DFT results

Crystal & Symmetry & Case & lab value & Theory & Remark & Result \\
\hline
Co$_{2}$RuPd & P2$_{1}$/m & - & - & PET-OMat-S (machine-learned potential) & - & shear modulus (Hill average) 90.99 GPa; Young's modulus (Hill average) 235.2 GPa; Poisson's ratio (Hill average) 0.293; longitudinal speed of sound in a polycrystal 5.447 km/s; transverse speed of sound in a polycrystal 2.949 km/s; elastic Debye temperature 417.7 K \\
UIr$_{2}$Ge$_{2}$ & I4/mmm & +1% isotropic strain within the (001) plane & - & PBEsol & not the ground state & net moment 0.45 μB per atom \\
CaCrF$_{5}$ & Immm & - & CaCrF5 (C2/c): volume 14.11 Å³/atom (diffraction) & SevenNet-0 (machine-learned potential) & - & volume 15.3 Å³ per atom \\
MnRh & Pm$\bar{3}$m & - & - & PET-OMat-S (machine-learned potential) & - & longitudinal speed of sound in a polycrystal 5.239 km/s; transverse speed of sound in a polycrystal 3.007 km/s; elastic Debye temperature 413.5 K \\
Ag$_{2}$B$_{2}$SSe$_{3}$ & P1 & 42% unlike-species pairs, P1 ordering & - & PET-OMat-S (machine-learned potential) & - & energy of formation -0.10 eV per atom \\
Ti$_{2}$S$_{2}$TeSe & Pmc2$_{1}$ & - & - & r²SCAN+D3(BJ) & - & volume 22.2 Å³ per atom \\
Cu2CdGeS4 & P1 & - & - & PBEsol & doubtful: the gap is so narrow that the bands may be inverted & mean electron mass 0.07 electron masses \\
Nb$_{5}$Ru & P4/mmm & -1% isotropic strain within the (001) plane & - & MACE-MPA-0 (machine-learned potential) & - & energy relative to the unstrained cell 4.167 meV/atom; mean in-plane stress, positive in tension -3.877 GPa \\
Nb3P4 & Immm & - & - & OFR2 & - & theoretical band gap 0.00 eV \\
Mn$_{3}$Si & Pm$\bar{3}$n & under 2 GPa pressure & Mn3Si (D0_3, Fm-3m) at ambient pressure: ordered moment 0.19 μB (for Mn, 4.2 K, B/D sites) & PBEsol & - & density of states within about 0.2 eV of the Fermi level 1.390 states/eV per atom; spin polarisation near the Fermi level 34.89 %; largest spin moment on one atom 0.522 μB \\
HfFePd$_{6}$ & P4/mmm & cell parameters taken from HfTiPd$_{6}$ & - & PBEsol & doubtful: the average over energy may be far from the value at the Fermi level itself, and can even change the other way & density of states within about 0.4 eV of the Fermi level 0.671 states/eV per atom \\
CaSnCl4 & C2/m & - & - & r²SCAN-L & - & theoretical smallest direct gap 3.227 eV \\
hcp Sn & P6$_{3}$/mmc & - & Sn (I41/amd): volume 27.05 Å³/atom (diffraction) & SevenNet-l3i5 (machine-learned potential) & - & volume 27.9 Å³ per atom \\
Pb2CdSnS4 & Cmmm & - & - & PET-MAD-S 1.6 (machine-learned potential) & - & energy of formation -0.61 eV per atom \\
FeNiPt$_{2}$ & P$\bar{1}$ & - & - & HSE06 & - & volume 13.9 Å³ per atom \\
PuO$_{2}$ & I4$_{1}$/amd & - & - & PBEsol & doubtful & density of states within about 0.2 eV of the Fermi level 1.400 states/eV per atom; spin polarisation near the Fermi level 100 % \\
KInO$_{2}$ & R$\bar{3}$m & - & - & PBEsol & - & volume 14.4 Å³ per atom \\
SrBa2PbTe4 & P2/m & - & - & PBEsol & - & hole mass (harmonic mean over directions) 0.533 m_e; shear modulus (Hill average) 19.30 GPa; Young's modulus (Hill average) 49.05 GPa; Poisson's ratio (Hill average) 0.271; longitudinal speed of sound in a polycrystal 3.239 km/s \\
RbMgCrBr$_{6}$ & P312 & - & - & HLE16 & doubtful & mean electron mass 8.54 electron masses \\
SiH$_{4}$ & I$\bar{4}$3m & - & - & rVV10 & - & hole mass (harmonic mean over directions) 1.225 m_e \\
Cu$_{3}$Ga$_{2}$Sb & P4/mmm & - & - & LDA & - & volume 14.8 Å³ per atom \\
WCo5 & Cmmm & - & - & PBEsol & - & volume 10.9 Å³ per atom \\
Cd$_{6}$ZnS$_{2}$Se$_{5}$ & R3m & - & - & PET-OMat-S (machine-learned potential) & - & volume 27.9 Å³ per atom \\
Co$_{3}$CuAl$_{3}$ & R3m & +1.5% uniaxial strain parallel to [0001] & - & PET-OMat-S (machine-learned potential) & - & energy relative to the unstrained cell 1.865 meV/atom; uniaxial stress, positive in tension 3.169 GPa \\
Pb2Sn2S3Te & Pmm2 & - & - & r2SCAN & - & volume 28.1 Å³ per atom \\
KAsS$_{3}$ & Immm & - & - & PET-MAD-S 1.6 (machine-learned potential) & - & lowest optical phonon at the zone centre (negative if imaginary) -45.57 cm⁻¹ \\
ordered Sc$_{4.5}$Al$_{1.5}$N & P$\bar{3}$m1 & under 4 GPa pressure & - & revTPSS & doubtful: the average over energy may be far from the value at the Fermi level itself, and can even change the other way & density of states within about 0.4 eV of the Fermi level 0.751 states/eV per atom \\
Ruddlesden-Popper Ba$_{2}$ZrO$_{4}$ & I4/mmm & +2% uniaxial strain parallel to [001] & unstrained Ba2ZrO4 (I4/mmm): volume 17.16 Å³/atom (diffraction) & LDA & - & volume 16.3 Å³ per atom \\
chalcopyrite AgAlSe$_{2}$ & - & +1% uniaxial strain parallel to [001] & unstrained AgAlSe2 (I-42d): volume 23.83 Å³/atom (diffraction) & PBEsol & - & volume 24.1 Å³ per atom \\
Sb$_{4}$As$_{2}$SeS$_{2}$ & P1 & chemically ordered, P1 & - & PBEsol & - & energy relative to the C2/m order -1.522 meV/atom \\
SrAg$_{2}$Si$_{2}$ & I4/mmm & +2% biaxial strain parallel to (001), zero out-of-plane strain & - & r2SCAN & - & mean distance to the nearest neighbour 2.678 Å; shortest distance from Ag to its first shell of neighbours 2.667 Å; longest distance from Ag to its first shell of neighbours 2.667 Å \\
CrB-type ScSi & Cmcm & - & a = 3.988, b = 9.882, c = 3.659 Å (powder, experimental cell quoted from ICSD 42946, on the paper's own axes), density 3.36 g/cm³ (CrB type) & r2SCAN & - & lattice constant a 4.002 Å; lattice constant b 9.903 Å; lattice constant c 3.661 Å; density 3.344 g/cm³; mean distance to the nearest neighbour 2.601 Å; shortest distance from Sc to its first shell of neighbours 2.773 Å \\